Computed values

| Crystal | Space group | System | Theory | Remark | Result | expt. |
|---|---|---|---|---|---|---|
| WC-type tantalum nitride | - | +3% biaxial strain in the (0001) plane, other dimensions held | SevenNet-0 (machine-learned potential) | - | lowest optical phonon frequency at Γ (imaginary shown as negative) 394.5 cm^-1 | - |
| In2V2O3S3 | C2 | spins ferromagnetic | PBE | - | density of states N(E) averaged over approximately EF ± 0.4 eV 0.391 states/eV per atom; spin polarisation in the vicinity of the Fermi level 80.87 %; maximum site-projected spin moment 1.373 μB | - |
| Hg₂Pt | P4/mmm, tetragonal | +3% uniaxial strain along [110], other dimensions held | r2SCAN | doubtful | energy relative to the unstrained structure 5.710 meV/atom | - |
| CuAgCl2 | P-4m2 | - | PBE0 | - | theoretical min. direct gap 2.791 eV | - |
| platinum ditelluride | P3̄m1, trigonal | - | SevenNet-0 (machine-learned potential) | - | volume 26 Å³/atom | volume 24.43 Å³/atom (diffraction) |
| B₂NbSc | Pmc2₁, orthorhombic | - | MS2 | doubtful: it includes the strain energy of another functional's geometry | enthalpy of formation -0.6 eV per atom | - |
| MoRh3 | Pm-3m | - | MACE-MPA-0 (machine-learned potential) | - | G_Hill 167.0 GPa; VRH-averaged elastic modulus E 421.3 GPa; c11 472.0 GPa; c12 204.9 GPa; c44 194.0 GPa; Poisson's ratio νH in the Hill approximation 0.261 | - |
| Ge₅Si₉ | R3m, rhombohedral | +1.5% uniaxial strain along [0001] | LDA | - | theoretical min. direct gap 0.908 eV | - |
| C₇PbSi₄ | P6̄, hexagonal | on the lattice of GeSi4C7 | GFN1-xTB (tight binding) | doubtful: it relaxed to a cell whose proportions differ from the given one's by over 8% | theoretical bandgap 0.6 eV | - |
| HfLaNO₂ | Pmma, orthorhombic | at 3 GPa | MACE-MPA-0+D3(BJ) (machine-learned potential) | - | volume 14 Å³/atom | - |
| Mo₂SeTe₃ | P3m1, trigonal | -1% uniaxial strain along [0001] | rev-vdW-DF2 | - | energy relative to the unstrained structure 0.449 meV/atom; uniaxial stress σ (positive in tension) -0.510 GPa | - |
| Sb | Pm-3m | - | AM05 | - | volume 29 Å³/atom | volume 31.55 Å³/atom (diffraction) |
| AgCe₂CoIn | Pmc2₁, orthorhombic | - | PBE | - | volume 23 Å³/atom | - |
| Ga₃InO₆ | Cm, monoclinic | - | HSE06@PBE | - | theoretical bandgap 3.3 eV | (In0.25Ga0.75)2O3 (alloy): band gap 4.55 eV (PLD film) |
| Cs₂NiO₂ | I4/mmm, tetragonal | -2.4% biaxial strain in the (001) plane, other dimensions held | PBEsol | - | maximum site-projected spin moment 1.177 μB; energy relative to the unstrained structure 5.899 meV/atom; ⟨σ∥⟩ (tension positive) -1.501 GPa | - |
| C₂Ge₅Si₅Sn₂ | R3m, rhombohedral | -2% uniaxial strain along [0001] | PET-MAD-S 1.6 (machine-learned potential) | - | volume 20 Å³/atom | - |